Computed values

We ran HSE06+D3 on Li(H$_2$SeO$_3$)(HSeO$_3$) in No. 7 and found that its lattice constant a is 5.391 Å, its lattice constant b is 7.856 Å, its lattice constant c is 7.021 Å and its cell angle β is 122.56 degrees. When Pt$_2$Si in No. 139 is calculated with PBE+D3, the lattice constant a is 3.938 Å and the lattice constant c is 5.922 Å. Experiment gives it a = 3.933, c = 5.91 Å. When B11 ZrAg in P4/nmm is calculated with vdW-DF-cx, the lattice constant a is 3.452 Å and the lattice constant c is 6.535 Å. In experiments on it, a = 3.47 Å (TiCu type (B11)). When cubic NbC is calculated with AM05, the lattice constant a is 4.443 Å. In the lab, it shows a = 4.46 Å (fcc).